Computed values

KNdCuO3 (C2/m) / DFT (r2SCAN) / volume: 15 Å³ per atom
Ho2LuNi2 (C2/m) / DFT (r2SCAN) / volume: 21 Å³ per atom
Ba3W2O9 (R-3c) / DFT (r2SCAN) / volume: 15 Å³ per atom; vs expt.: volume 14.77 Å³/atom (diffraction)
AlB2-type YbB2, (10-11) slab / DFT-PBE / surface energy: 1.5 J/m²
(Ta, O)-codoped MoS2 (10^18.5 and 10^16.6 cm⁻³, respectively) grown at 600 °C with anion share 1 under a hydrogen partial pressure of 10^−4 bar and post-annealed at 600 °C / r2SCAN (remark: hydrogen from H2 or its compound with the anion, whichever gives it the lower chemical potential; an upper limit) / log10 of the compensating charge per cm³: 12
wurtzite SiC / DFT (r2SCAN) / shear modulus: 201 GPa / Young's modulus: 466 GPa; vs expt.: SiC (phase not stated): shear modulus 190 GPa (ceramic, approximate value), Young's modulus 450 GPa (ceramic, 298 K)
ZrGeTe (P4/nmm), (001) slab / DFT (r2SCAN) / surface energy: 0.1 J/m²
KLiSiF6 (P63mc) / DFT (r2SCAN) / volume: 13 Å³ per atom